Simulation summary

At the HSE12s level, the (11$\bar{2}$0) facet of AuCuSn$_2$ (space group No. 148) (11.0 Å thin film) shows an average DOS within approximately ±0.2 eV of the Fermi level of 0.368 states/eV per atom. According to DFT-PBEsol, HfS$_2$ (space group No. 227) has a calculated maximum gap around the Fermi energy of 0.395 eV and a calculated occupied-unoccupied gap of 0.395 eV. As measured, HfS2 (P-3m1) has a band gap of 2.06 eV (20 K, transmittance and thermoreflectance). According to SOGGA, a substitutional Au impurity at the Pt site ($\mathrm{Au_{Pt}}$) in VPtAl$_2$ (space group No. 123) (site fraction 1/8) has a substitutional energy of 1.0 eV. According to MGGAC, a substitutional Ni impurity at the S site ($\mathrm{Ni_{S}}$) (site 2 of 3) in TiS$_3$ (space group No. 11) (Ni doping level: 16.7%) has a calculated occupied-unoccupied gap of 0.000 eV. According to DFT-PBEsol, Ti$_5$Pd (space group No. 10) has an average DOS within approximately ±0.4 eV of the Fermi level of 1.448 states/eV per atom, a Voigt–Reuss–Hill shear modulus of 35.76 GPa, an E$_{Hill}$ of 98.47 GPa, a ν$_H$ of 0.377, a longitudinal sound speed in the polycrystalline material of 5.492 km/s and a shear sound speed (polycrystalline) of 2.442 km/s. At the DFT (r2SCAN) level, a substitutional Sb impurity at the As site ($\mathrm{Sb_{As}}$) in YPdAs (space group No. 129) (site fraction 1/8) shows an average DOS within approximately ±0.4 eV of the Fermi level of 0.114 states/eV per atom. According to r²SCAN+D3(BJ), a substitutional Te impurity at the Br site ($\mathrm{Te_{Br}}$) in NbOCl$_2$Br (space group No. 5) (site fraction 1/6) has a net spin magnetic moment per cell of 1 μB and a max. atomic spin moment m$_s$ of 0.547 μB. According to DFT (r2SCAN), the (100) surface of ScNiCu (space group Cmcm) (7.9 Å film) has an average nearest-neighbor distance of 2.470 Å, a geometric slab thickness excluding atomic radii of 5.863 Å and a minimum distance between any two atoms of 2.418 Å. At the PET-OMat-S (machine-learned potential) level, a substitutional Cl impurity at the Te site ($\mathrm{Cl_{Te}}$) (5-fold site) in Ge$_2$SbTe$_4$ (space group No. 2) (site fraction 1/20) shows a substitutional energy of -1.4 eV. According to DFT (r2SCAN), the (11$\bar{2}$0) facet of CuGePS (space group No. 160) (9.3 Å thin film) has an ionisation energy of 5.1 eV. At the DFT (LDA) level, Nb$_5$MoSn$_2$ (space group No. 115) shows a formation energy from the elements of -0.2 eV atom⁻¹. At the PET-MAD-S 1.6 (machine-learned potential) level, Ba$_2$SrAg (space group No. 160) shows an elastic constant C$_{44}$ of 5.42 GPa, a ν$_H$ of 0.290, a longitudinal sound speed in the polycrystalline material of 2.199 km/s, a shear sound speed (polycrystalline) of 1.196 km/s and an elastic-constant Debye temperature T$_D$ of 106.3 K. According to hybrid DFT (HSE06), P substituting for O (site 1 of 3) in θ-Al2O3 (space group C2/m) (1 in 36) has a length of lattice vector a of 11.80 Å, a unit-cell parameter b of 2.918 Å, a lattice parameter c of 5.736 Å, a mean distance between the dopant and its 3 nearest neighbours of 2.320 Å and a volumetric strain based on volume per atom of 2.333 %. At the DFT (r2SCAN) level, SnGe6Si9 (space group Pm) shows a calculated occupied-unoccupied gap of 0.192 eV. According to DFT (r2SCAN), a neutral Cu monovacancy ($\mathrm{V_{Cu}}$) (next to 6 Au, 4 Cu and 2 Pt) in PtAu$_2$Cu$_3$ (space group No. 12) (cell size N$_{atoms}$ = 36) has an average nearest-neighbor outward relaxation at the defect site of -0.025 Å and a greatest distance moved by any host atom of 0.104 Å. At the DFT (r2SCAN) level, the (100) facet of Cu$_3$Sn (space group No. 139) (3.8 Å thin film) shows an electron work function of 4.4 eV.